{"compound": "Ta₂Si₃C₅", "space_group": "P3m1", "system": "ε_[0001] = -2.25%, uniaxial", "method": "MS-B86bl", "V/N [Å^3/atom]": 12}
{"compound": "K₂NbAsO₆", "space_group": "Fm3̄m", "method": "r2SCAN", "enthalpy of formation [eV per atom]": -2.2}
{"compound": "Sc2InAlN4", "space_group": "C2/m", "method": "rVV10", "hole effective mass (harmonic mean over directions) [mₑ]": 0.654}
{"compound": "ZnTa₂O₆ (zinc tantalate)", "space_group": "P4₂/mnm", "method": "r2SCAN", "hole effective mass (harmonic mean over directions) [mₑ]": 1.887}
{"compound": "MnHgCl₂", "space_group": "C2/m", "method": "SOGGA", "largest on-site spin moment [Bohr magnetons]": 4.363}
{"compound": "In₂Ge₂O₇ (indium germanate)", "space_group": "Fd3̄m", "method": "PBEsol", "V/N [Å^3/atom]": 11, "measured": "In2Ge2O7 (C2/m): volume 12.54 Å³/atom (diffraction)"}
{"compound": "wurtzite BeS", "space_group": "P63mc", "system": "-1% biaxial strain in the (0001) plane", "method": "r2SCAN", "lattice strain Δd/d0 of the (0001) planes [%]": 0.326}
{"compound": "Sc₂Zr₂Cd", "space_group": "I4/mmm", "method": "revTPSS", "average DOS within approximately ±0.2 eV of the Fermi level [states/eV per atom]": 1.024}